In experiments on unstrained SiC (F-43m), the volume is 10.35 Å³/atom (diffraction). With PBEsol, we obtain for 3C-SiC (F-43m) (-2% uniaxial strain along [110]) a mean atomic volume of 10.2 Å³ per atom.

In experiments on K2Se (Fm-3m) at ambient pressure, the volume is 37.69 Å³/atom (diffraction). With PET-OMat-S (machine-learned potential), we obtain for antifluorite K2Se (at 1 GPa) a mean atomic volume of 36.8 Å³ per atom.

In the lab, HgCu2I4 (P-42m) shows a volume of 32.40 Å³/atom (diffraction). With LDA, we obtain for HgCu2I4 (P-42m, No. 111) a mean atomic volume of 29.7 Å³ per atom.

Calculations on Al2RhMo (P4/mmm, No. 123) with r2SCAN yield a mean atomic volume of 14.2 Å³ per atom.

When unstrained Mg2Si (Fm-3m) is measured, the volume is 21.34 Å³/atom (diffraction). Calculations on antifluorite Mg2Si (-2.25% uniaxial strain along [110]) with PBEsol yield a mean atomic volume of 20.8 Å³ per atom.

Measurements on Pt (Fm-3m) at ambient pressure find a volume of 15.08 Å³/atom (diffraction). With SevenNet-0 (machine-learned potential), we obtain for face-centered cubic Pt (at 10 GPa) a mean atomic volume of 15.2 Å³ per atom.

With rSCAN, we obtain for ordered AlAs0.5Sb0.5 (P-4m2, No. 115) a mean atomic volume of 26.1 Å³ per atom.

Calculations on Ru2Nb4CN (P-3m1, No. 164) with PBE yield a mean atomic volume of 13.9 Å³ per atom.

Measurements on ScAs (Fm-3m) find a volume of 20.39 Å³/atom (diffraction). Calculations on rock-salt ScAs (Fm-3m, No. 225) with PBE yield a mean atomic volume of 20.6 Å³ per atom.

With r2SCAN, we obtain for WTiHfC2 (R3m, No. 160) a mean atomic volume of 12.5 Å³ per atom.

Calculations on ordered Cd0.5Zn0.5Se (P-4m2, No. 115) (at 4 GPa) with Stillinger-Weber (force field) yield a mean atomic volume of 23.6 Å³ per atom.

Calculations on AlAg2Ni (F-43m, No. 216) with PET-OMat-S (machine-learned potential) yield a mean atomic volume of 15.1 Å³ per atom.

Calculations on CuAu-ordered Ga0.5Al0.5N with r2SCAN yield a mean atomic volume of 10.9 Å³ per atom.

Calculations on AlSrSi (P-6m2, No. 187) with PBE yield a mean atomic volume of 25.0 Å³ per atom.

With PET-OMAD-S (machine-learned potential), we obtain for ZrTaAl2 (P4/mmm) a mean atomic volume of 17.4 Å³ per atom.

Calculations on SiSn (P-6m2) with PET-OMat-S+D3(BJ) (machine-learned potential) yield a mean atomic volume of 27.0 Å³ per atom.